Calculated properties

- α-NaFeO2 (R-3m): PBE (remark: not the ground state) volume 11.0 A^3/atom [measured: NaFeO2 (Pna21): volume 13.60 Å³/atom (diffraction)]
- beta-Si3N4, (0001) slab, 7.3-Å-thick slab: PBEsol E_vac − E_CBM 3.98 eV [measured: Si3N4 (amorphous): electron affinity 2.1 eV]
- Nb4PBr (P4mm): PBE density of electronic states g(E) within roughly 0.2 eV on either side of the Fermi level 0.652 states/eV per atom
- TbLaCo4 (F-43m), neutral Co-on-Tb antisite, 24-atom cell: PBEsol density of electronic states g(E) within roughly 0.4 eV on either side of the Fermi level 1.953 states/eV per atom, spin polarization near the Fermi level -67.01 %, total spin magnetic moment of the cell 32.9 μB, largest local spin magnetic moment μ_spin 5.772 μB
- RhO2 (P42/mnm), N substituting for O, 1 in 16: PBEsol substitution energy E_sub 2.19 eV
- tetragonal BaO2 (I4/mmm), (001) surface, 10.4 Å film: LDA E_vac − E_CBM 2.48 eV
- α-quartz SiO2 (P3121): non-SCC DFTB (tight binding) volume 12.3 A^3/atom [measured: volume 12.55 Å³/atom (diffraction)]
- Ag5Cu2Al5 (P3m1), Pb at the Ag position (PbAg) (next to 6 Ag and 6 Al), Pb doping level: 20%: optB86b-vdW density of electronic states g(E) within roughly 0.4 eV on either side of the Fermi level 0.371 states/eV per atom
- CdSnSb2 (P3m1), (11-20) slab, 9.2-Å-thick slab: PBEsol E_surf 0.35 J m-2
- InAlPBi (Pmm2): PBE density of electronic states g(E) within roughly 0.4 eV on either side of the Fermi level 0.081 states/eV per atom
- ThAu2Al2 (P4/nmm), neutral Au-on-Th antisite (AuTh), pure-element reservoirs, 30-atom supercell: optB86b-vdW (remark: doubtful: it includes the strain energy of another functional's geometry) formation enthalpy 3.68 eV
- BeCdHg2Zn4Se4Te4 (Fmm2): HSE06 (remark: doubtful: it includes the strain energy of another functional's geometry) enthalpy of mixing ΔH_mix from the Pmm2 end members CdHgZn2Se2Te2 and BeHgZn2Se2Te2 4.258 meV per atom